We ran LDA on sodalite-type Ca4Al6WO16 (space group I-43m) and found that its average volume per atom is 14.7 Å3/atom. Experiment gives Ca4Al6WO16 (I-43m) a volume of 14.85 Å³/atom (diffraction). When CaMg2Bi2 (space group P-3m1) is calculated with SCAN, the average volume per atom is 29.8 Å3/atom. Measurements on CaMg2Bi2 (P-3m1) find a volume of 29.76 Å³/atom (diffraction). When NaYbS2 (space group R-3m) is calculated with r²SCAN+rVV10, corrected for spin-orbit coupling, the heat of formation is -1.95 eV atom⁻¹. We ran r²SCAN+D4 on NaAsS2 (space group P2_1/c) and found that its calculated smallest valence-to-conduction band separation at the same k-point is 1.62 eV. As measured, it has a band gap of 2.23 eV. We ran revPBE+D3 on BaNiF4 (space group Cmc2_1) and found that its a-axis lattice constant is 4.212 Å, its cell length b is 14.788 Å and its c is 5.876 Å. In the lab, BaNiF4 (Cmc21) shows a = 4.14 Å (on the paper's own axes). We ran r2SCAN on orthorhombic I (space group Cmce) (remark: of the electrons alone, at long wavelengths) and found that its n is 3.00 and its optical birefringence is 2.32. Experimentally, it has a refractive index of 3.34 (at 1800 nm). We ran optB86b-vdW on BiTaO4 (space group Pnna) and found that its heat of formation is -2.38 eV atom⁻¹. We ran RPBE on wurtzite AlN and found that its ε_inf is 4.57. When AlN (P63mc) is measured, the electronic permittivity is 4.6. When dolomite (CaMg(CO3)2) (r2SCAN-optimized structure) is calculated with AFQMC, under hydrostatic pressure (remark: in a supercell of 10 atoms, carried to the infinite crystal by the RPA), the incompressibility is 96 GPa. As measured, it has a bulk modulus of 94.9 GPa (dolomite, ordered, single crystal, ultrasonic). When monoclinic Ga2O3 is calculated with BEEF-vdW, the average volume per atom is 11.1 Å3/atom. In the lab, it shows a volume of 10.44 Å³/atom (273 K, diffraction). When rock-salt RbF (space group Fm-3m) is calculated with MS2, the Γ-point TO mode frequency is 146 cm⁻¹. Measurements on it find a zone-centre TO phonon of 156 cm⁻¹ (infrared reflectivity oscillator fit). We ran optB86b-vdW on hexagonal close-packed Ru and found that its a-axis lattice constant is 2.707 Å and its c is 4.271 Å. In the lab, it shows a = 2.7, c = 4.28 Å (hcp, 298 K).